According to PET-OMat-S (machine-learned potential), InTlCu₂Se₂S₂ (space group P4̄, #81) (2 + 2 superlattice) has a formation energy of -0.3 eV per atom.
According to optB88-vdW, YTaO₄ (yttrium tantalate) (space group I4̄m2, #119) (remark: doubtful: it includes the strain energy of another functional's geometry) has a formation energy of -3.5 eV per atom. In experiments on YTaO4 (M' monoclinic, P2/c), the formation enthalpy is -2067 kJ/mol (powder, 298 K, oxide melt solution calorimetry with literature oxide enthalpies).
At the GGA-PBEsol level, Hf₄CN₃ (space group C2/m, #12) shows a formation energy of -1.8 eV per atom.
According to PW91, MoReW₆ (space group P2/m, #10) (2 + 2 superlattice) has a formation energy of 0.0 eV per atom.